* Bi₂Rh (P2₁/c): PBE calculated bandgap 0.00 eV [experiment: Bi2Rh (phase not stated): band gap = 0 eV (a metal, no gap)]
* AlGa₂P₂As (I4̄m2): PBEsol ρ 3.989 g cm⁻³, mean distance to the closest neighbouring atom 2.381 Å, lattice constant a 3.907 Å, c 16.54 Å, mean bond length between the Ga site and its 4 nearest neighbours 2.400 Å
* VSiC₂ (P3m1): PET-OMat-S (machine-learned potential) lowest ω_opt(Γ) (< 0 if imaginary) 77.14 cm-1
* CrB-type CaSi (Cmcm): PET-OMat-S (machine-learned potential) average volume per atom 23.8 Å3/atom [experiment: volume = 24.22 Å³/atom (diffraction)]
* InCuAgIr (Pmmm), (001)-plane biaxial strain: -2.25%: LAK DOS within ~0.2 eV of EF 0.265 states/eV per atom, Fermi-surface average of vF 7.173 10⁵ m/s
* Ge₂HfN₄ (Cc), (100)-plane biaxial strain: +0.5%: PBEsol strain energy per atom 0.670 meV/atom, mean in-plane stress σ∥ (positive = tensile) 1.853 GPa
* cubic gallium antimonide: PBE average volume per atom 30.0 Å3/atom
* beta′-RuNb, at 15 GPa: PBEsol Fermi-surface average of vF 4.925 10⁵ m/s
* CuMn₅Se₆ (R3̄): LDA (remark: not the ground state) magnetic moment 1.61 Bohr magnetons per atom
* 14H-silicon carbide, (0001)-plane biaxial strain: -2.4%: MEAM (force field) strain energy per atom 20.96 meV/atom, mean in-plane stress σ∥ (positive = tensile) -13.66 GPa
* KNaCl2 (P-3m1), -0.75% biaxial strain in the (0001) plane: PBE (remark: without LO-TO splitting) ω_max(Γ) 198 cm-1
* ordered Hg₀.₅Zn₀.₅Se₀.₅Te₀.₅ (P3m1): PET-OMAD-S+D3(BJ) (machine-learned potential) stiffness matrix element C44 13.20 GPa, νH 0.396, longitudinal sound velocity vl (polycrystalline) 3.041 km s⁻¹, polycrystalline transverse sound velocity 1.261 km s⁻¹, Debye temperature from elastic constants 141.1 K